Computed values

As measured, unstrained SnS (Pnma) has a volume of 24.54 Å³/atom (diffraction).
Q: What does SCAN+rVV10 give for beta-SnS [Cmcm] (+1% biaxial strain in the (001) plane)?
A: The volume is 24.2 Å³/atom.

Task: estimate the rVV10 result for triclinic C₁₆H₁₂N₈Se₂ [P1̄] (under 4.5 GPa pressure).
Answer: volume 8.9 Å³/atom

Q: What does DFT (PBEsol) give for La2TaNbO8 [C2] (+0.8% biaxial strain in the (100) plane)?
A: The volume is 13.7 Å³/atom.

Q: What does DFT (PBEsol) give for LiP3O8 [C2/m]?
A: The volume is 11.5 Å³/atom.

Experimentally, BiOF (P4/nmm) has a volume of 14.57 Å³/atom (diffraction).
Task: estimate the PBEsol+U result for zavaritskite (BiOF).
Answer: volume 15.1 Å³/atom

Task: estimate the EAM (force field) result for cubic PtW₂Ta [Fm3̄m].
Answer: volume 16.7 Å³/atom

Task: estimate the DFT (r2SCAN) result for tetragonal ordered In₀.₈₇₅Ga₀.₁₂₅Sb [P4̄m2].
Answer: volume 34.5 Å³/atom

Task: estimate the HSE06+D3 result for monoclinic BiSeCl [P2₁/m].
Answer: volume 30.7 Å³/atom

Q: What does HISS give for monoclinic W₂Zr₂N₃ [C2/m] (uniaxially strained by -1.6% along [100])?
A: The volume is 12.0 Å³/atom.

Q: What does hybrid DFT (HSE06) give for Pt6GaGe [I-42m] (-0.8% biaxial strain in the (001) plane)?
A: The volume is 14.9 Å³/atom.

Task: estimate the hybrid DFT (HSE06) result for MgMnIr2 [R-3m].
Answer: volume 14.3 Å³/atom

Task: estimate the r2SCAN+SOC result for orthorhombic La₃MgN [Pmmm] (-2% equibiaxial strain in (010)).
Answer: volume 27.4 Å³/atom